revTPSS predicts that PdH (Fm-3m) has an isotropic modulus of rigidity of 51.6 GPa, a tensile modulus (isotropic) of 143 GPa, a Poisson's ratio of a randomly oriented polycrystal of 0.381, a single-crystal elastic constant C11 of 247 GPa, a single-crystal elastic constant C12 of 178 GPa and a single-crystal elastic constant C13 of 178 GPa.

rVV10 gives fcc elemental lead a lattice parameter a of 5.069 Å. Experiment gives Pb (Fm-3m) a = 4.95 Å (fcc (A1), 293 K, 99.99% purity, X-ray diffraction).

HSE06 hybrid DFT gives KSi₂P₃ (C2/c) a calculated electronic band gap of 1.68 eV.

HSE06 hybrid DFT predicts that TmNi2B2C (I4/mmm) has a lattice parameter a of 3.484 Å and a c lattice constant of 10.309 Å. When it is measured, a = 3.487, c = 10.586 Å (295 K, neutron diffraction).

vdW-DF-cx predicts that CuSiO₃·H₂O (R-3) has a single-crystal elastic constant C33 of 159 GPa, a single-crystal elastic constant C44 of 38.7 GPa and a single-crystal elastic constant C66 of 39.3 GPa.

r2SCAN meta-GGA gives wurtzite CdS (P63mc) (remark: the highest polar mode's) a TO(Γ) frequency of 231 cm⁻¹. In the lab, it shows a zone-centre TO phonon of 243 cm⁻¹ (wurtzite).

GGA-PBEsol predicts that trichromium dicarbide (Pnma) has a cell volume per atom of 8.5 Å³/atom. As measured, Cr3C2 (Pnma) has a volume of 8.98 Å³/atom (diffraction).

r2SCAN meta-GGA gives A15 GaMo₃ (Pm-3n) a lattice parameter a of 4.941 Å. Experiment gives GaMo3 (Pm-3n) a = 4.938 Å (45 K, diffraction).

revPBE predicts that fluorite uranous oxide has a single-crystal elastic constant C33 of 358 GPa, a single-crystal elastic constant C44 of 60.4 GPa and a single-crystal elastic constant C66 of 60.4 GPa. In experiments on it, the C44 is 60 GPa (fluorite).

LAK predicts that diamond cubic elemental silicon (Fd-3m) has a single-crystal elastic constant C33 of 175 GPa, a single-crystal elastic constant C44 of 88.6 GPa and a single-crystal elastic constant C66 of 88.6 GPa. As measured, Si (Fd-3m) has a C33 of 165.7 GPa (single crystal, literature standard; sample axes, axes 1 and 2 not cube axes) and a C44 of 80 GPa (cubic, single crystal, 298 K, adiabatic).

optB86b-vdW gives Sn₂Ga₂S₅ (Pna2₁) a cell volume per atom of 23.5 Å³/atom. In the lab, it shows a volume of 23.33 Å³/atom (diffraction).

r2SCAN0 gives strontium gallium sulfide (Fddd) a formation energy of -1.46 eV atom⁻¹.